{"formula": "Cd10LaCa11As9Se9", "sg": "Cm, #8", "case": "neutral vacancy on the Se sublattice (VSe), Se-rich", "xc": "r2SCAN+rVV10", "formation energy [eV]": 5.19}
{"formula": "indium disilicate", "sg": "Fd-3m, #227", "case": "ion: Cu, by: interstitial, directions: 1", "xc": "a learned potential (on structures that it relaxed and DFT didn't)", "remark": "here with no correction for the supercell's size", "migration barrier for interstitial Cu along the easiest path, by a learned potential [eV]": 1.44}
{"formula": "NbCuO3", "sg": "C2/m, #12", "xc": "r2SCAN+U+rVV10", "volume [Å³/atom]": 13.4, "experimental value": "volume 13.54 Å³/atom (diffraction)"}
{"formula": "AgYO2", "sg": "I4_1/amd, #141", "xc": "r²SCAN", "magnetic moment [μB/atom]": 0.00}
{"formula": "KTiO2(OH)·H2O(100)", "sg": "P1, #1", "xc": "r²SCAN", "surface energy [J/m2]": 0.27}
{"formula": "Ta7Hf2KC9", "sg": "P4/mmm, #123", "xc": "r²SCAN", "remark": "the magnetic order is undecided", "largest atomic moment [μB]": 0.07, "magnetisation [T]": 0.03, "size of the spin polarisation at Fermi level [%]": 4}
{"formula": "Ca2TiGeO6", "sg": "P21/c", "xc": "r²SCAN", "density [g/cm³]": 4.59, "energy above competing phases [meV/atom]": 13, "cohesive energy [eV/atom]": 5.96}
{"formula": "monoclinic nickel diphosphide", "xc": "r²SCAN", "formation energy [eV/atom]": -0.42, "experimental value": "formation enthalpy -40 kcal/mol, or -0.578 eV/atom (298 K)"}
{"formula": "TiHf8ScN12", "sg": "C2/m, #12", "xc": "DFT-LDA", "bulk modulus [GPa]": 241}
{"formula": "lanthanum oxyiodide", "sg": "P4/nmm, #129", "xc": "r²SCAN", "volume [Å³/atom]": 27.6, "experimental value": "volume 26.12 Å³/atom (diffraction)"}
{"formula": "Ca2CrRe2O12", "sg": "C2/c", "xc": "r²SCAN", "magnetic moment [μB/atom]": 0.00}
{"formula": "Ga5Os2Si", "sg": "P1, #1", "case": "spin polarization neglected", "xc": "r²SCAN", "volume [Å³/atom]": 17.4}
{"formula": "MgAuScO3", "sg": "P21/m", "xc": "r²SCAN", "density [g/cm³]": 7.12, "energy above competing phases [meV/atom]": 49, "cohesive energy [eV/atom]": 5.51}
{"formula": "Li2CoN", "sg": "P6/mmm", "xc": "r²SCAN", "formation energy [eV/atom]": -0.34}
{"formula": "tungsten trioxide", "sg": "P-3m1, #164", "xc": "r²SCAN", "magnetic moment [μB/atom]": 0.00}
{"formula": "tetragonal indium monotelluride", "xc": "r2SCAN+rVV10", "elongation of the equilibrium shape": 1.73, "flatness of the equilibrium shape": 1, "share of the equilibrium shape on its main form of face [%]": 31, "mean surface energy of the equilibrium shape [J/m²]": 0.35, "formation energy of a 5 nm particle [eV per atom]": -0.280, "sphericity of the equilibrium shape": 0.93}